1. cubic perovskite YAlO3 (Pm-3m): PBE volume 10.2 Å³/atom [measured: YAlO3 (P63/mmc): volume = 12.34 Å³/atom (diffraction)]
2. SiSn (Imm2), -1.2% biaxial strain in the (001) plane: PBE volume 27.4 Å³/atom
3. VCr2MnO8 (C2/m): PBE+U volume 12.3 Å³/atom
4. B1 TiC: r²SCAN volume 10.2 Å³/atom [measured: volume = 10.13 Å³/atom (diffraction)]
5. TiWZn6 (P4/mmm), +2% biaxial strain in the (001) plane: vdW-DF2 volume 15.7 Å³/atom
6. Rh (Fm-3m): LDA volume 13.3 Å³/atom [measured: volume = 13.75 Å³/atom (diffraction)]
7. α-Si3N4 (P31c): PBEsol volume 10.5 Å³/atom [measured: volume = 10.49 Å³/atom (diffraction)]
8. GaB6P7 (R3m): PBEsol volume 12.5 Å³/atom